{"formula": "Tb2GaAlO6", "sg": "P21/c", "xc": "HSE06 hybrid DFT", "remark": "4f levels left out", "theoretical VBM–CBM gap [eV]": 6.87}
{"formula": "Zn3Be8GeTe12", "sg": "P1", "xc": "r2SCANh", "theoretical VBM–CBM gap [eV]": 1.39}
{"formula": "Ti9Pt7N2", "sg": "Pm-3m", "case": "no spin", "xc": "r2SCAN meta-GGA", "theoretical VBM–CBM gap [eV]": 0.00}
{"formula": "Ga14RhSiN16", "sg": "Cm", "xc": "HSE06 hybrid DFT", "theoretical VBM–CBM gap [eV]": 2.09}
{"formula": "CaNiAs", "sg": "I41md", "xc": "HSE06 hybrid DFT", "theoretical VBM–CBM gap [eV]": 0.00}
{"formula": "alpha-NaFeO2-type KBiSe2", "xc": "HSE06 hybrid DFT", "theoretical VBM–CBM gap [eV]": 1.76, "experiment": "band gap 1.09 eV (powder, diffuse reflectance)"}
{"formula": "thortveitite-type Cd2V2O7", "xc": "HSE06 hybrid DFT", "theoretical VBM–CBM gap [eV]": 4.10}
{"formula": "ScGaO3", "sg": "C2/m", "xc": "HSE06 hybrid DFT", "theoretical VBM–CBM gap [eV]": 5.31}
{"formula": "TiW7", "sg": "P4/mmm", "xc": "r2SCAN meta-GGA", "theoretical VBM–CBM gap [eV]": 0.00}
{"formula": "BiNb3O10", "sg": "P-1", "xc": "HSE06 hybrid DFT", "theoretical VBM–CBM gap [eV]": 2.74}
{"formula": "ordered Mg0.7Zn0.3O", "sg": "P-6m2", "xc": "HSE06 hybrid DFT", "theoretical VBM–CBM gap [eV]": 4.03}
{"formula": "KAlSi4Te10", "sg": "I-4", "xc": "r2SCAN meta-GGA", "theoretical VBM–CBM gap [eV]": 1.78}
{"formula": "cubic double perovskite Ba2YBiO6", "xc": "HSE06 hybrid DFT", "theoretical VBM–CBM gap [eV]": 4.05}
{"formula": "Li2Sn4B9N9Se8", "sg": "P3m1", "xc": "HSE06 hybrid DFT", "theoretical VBM–CBM gap [eV]": 0.00}
{"formula": "Re2GeSi2", "sg": "I4/mmm", "case": "no spin", "xc": "r2SCAN meta-GGA", "theoretical VBM–CBM gap [eV]": 0.00}
{"formula": "BaSrTi2O6", "sg": "P4/mmm", "xc": "HSE06 hybrid DFT", "theoretical VBM–CBM gap [eV]": 3.30, "experiment": "Ba0.5Sr0.5TiO3 (alloy, Pm-3m): optical gap 3.2 eV (film, spin-coated at 8000 rpm on Si(100), annealed 850 C, reflectance Tauc plot)"}
{"formula": "Rb2Ge2S5", "sg": "C2/c", "xc": "HSE06 hybrid DFT", "theoretical VBM–CBM gap [eV]": 3.58}
{"formula": "Bi2SiO5", "sg": "Cmc21", "xc": "DD-RSH-CAM with spin-orbit coupling", "theoretical VBM–CBM gap [eV]": 4.67}
{"formula": "Si39P2Se40S39", "sg": "P1", "xc": "HSE06 hybrid DFT", "theoretical VBM–CBM gap [eV]": 1.25}
{"formula": "Ag2GaAl2C", "sg": "P-3m1", "xc": "r2SCAN meta-GGA", "theoretical VBM–CBM gap [eV]": 0.00}
{"formula": "LiCu3I4", "sg": "Pnma", "xc": "HSE06+D3", "theoretical VBM–CBM gap [eV]": 3.20}
{"formula": "Cd4O(PO4)2", "sg": "P21/c", "xc": "r2SCAN meta-GGA", "theoretical VBM–CBM gap [eV]": 2.11}
{"formula": "ZrW2O8", "sg": "P213", "xc": "HSE06 hybrid DFT", "theoretical VBM–CBM gap [eV]": 5.26, "experiment": "band gap 4.0 eV"}
{"formula": "SbS", "sg": "C2/c", "xc": "DFT (PBEsol)", "theoretical VBM–CBM gap [eV]": 0.50}